Simulation summary

When rhombohedral ReMoS2Se2 [R3m] is calculated with r2SCAN+D3(BJ), the theoretical density is 7.336 g/cm3, the mean nearest-neighbor separation is 2.436 Å, the length of lattice vector a is 3.260 Å, the unit cell dimension c is 37.20 Å and the avg. NN distance at the Re site (6 neighbors) is 2.446 Å.
When Mo8Al [C2/m] is calculated with r²SCAN, the theoretical density is 9.417 g/cm3, the mean nearest-neighbor separation is 2.691 Å, the length of lattice vector a is 9.946 Å, the b-axis lattice constant is 9.435 Å, the unit cell dimension c is 3.148 Å and the cell angle beta (conventional cell) is 108.4 deg.
We ran GGA-PBEsol on tetragonal CaInGaTe4 [I-4] and found that its theoretical density is 5.442 g/cm3, its mean nearest-neighbor separation is 2.734 Å, its length of lattice vector a is 7.265 Å, its unit cell dimension c is 8.500 Å and its avg. NN distance at the Ca site (4 neighbors) is 3.283 Å.
When monoclinic Co5B2 [C2/c] is calculated with GGA-PBEsol, the theoretical density is 8.450 g/cm3, the mean nearest-neighbor separation is 1.999 Å, the length of lattice vector a is 11.18 Å, the b-axis lattice constant is 4.383 Å, the unit cell dimension c is 5.118 Å and the cell angle beta (conventional cell) is 97.64 deg.
When tetragonal AgCu2AlTe4 [I-42m] is calculated with r²SCAN, the theoretical density is 5.794 g/cm3, the mean nearest-neighbor separation is 2.590 Å, the length of lattice vector a is 6.094 Å, the unit cell dimension c is 11.92 Å and the avg. NN distance at the Cu site (4 neighbors) is 2.559 Å.
When cubic perovskite AgNiF3 [Pm-3m] is calculated with HSE06, the theoretical density is 5.888 g/cm3, the mean nearest-neighbor separation is 2.155 Å, the length of lattice vector a is 3.980 Å and the avg. NN distance at the Ag site (12 neighbors) is 2.814 Å. Experiment gives it a = 3.936 Å (powder).
When orthorhombic Ni5Cu3 [Cmmm] is calculated with r²SCAN, the theoretical density is 9.294 g/cm3, the mean nearest-neighbor separation is 2.465 Å, the length of lattice vector a is 7.035 Å, the b-axis lattice constant is 7.046 Å, the unit cell dimension c is 3.490 Å and the avg. NN distance at the Ni site (12 neighbors) is 2.481 Å.
We ran r2SCAN+D3(BJ) on monoclinic SnH2Br2 [C2/c] and found that its theoretical density is 4.038 g/cm3, its mean nearest-neighbor separation is 2.025 Å, its length of lattice vector a is 14.10 Å, its b-axis lattice constant is 4.395 Å, its unit cell dimension c is 14.89 Å and its cell angle beta (conventional cell) is 90.02 deg.
We ran r2SCAN+D3(BJ) on orthorhombic HAlS2 [Pmn2_1] and found that its theoretical density is 2.390 g/cm3, its mean nearest-neighbor separation is 1.872 Å, its length of lattice vector a is 3.450 Å, its b-axis lattice constant is 7.674 Å, its unit cell dimension c is 4.834 Å and its avg. NN distance at the Al site (6 neighbors) is 2.411 Å.
When orthorhombic GaSBr [Amm2] is calculated with HSE06+D3, the theoretical density is 3.294 g/cm3, the mean nearest-neighbor separation is 2.217 Å, the length of lattice vector a is 3.616 Å, the b-axis lattice constant is 7.400 Å, the unit cell dimension c is 6.846 Å and the mean radius of the first coordination shell around the bromine site is 2.267 Å.
We ran r²SCAN on hexagonal LaRuZn [P-62m] and found that its theoretical density is 8.436 g/cm3, its mean nearest-neighbor separation is 2.774 Å, its length of lattice vector a is 7.029 Å, its unit cell dimension c is 4.215 Å and its mean radius of the first coordination shell around the ruthenium site is 2.850 Å.
When tetragonal TaCo [P4/mmm] is calculated with r²SCAN (remark: not the ground state), the theoretical density is 13.73 g/cm3, the mean nearest-neighbor separation is 2.661 Å, the length of lattice vector a is 3.072 Å, the unit cell dimension c is 3.074 Å and the avg. NN distance at the Co site (14 neighbors) is 2.837 Å.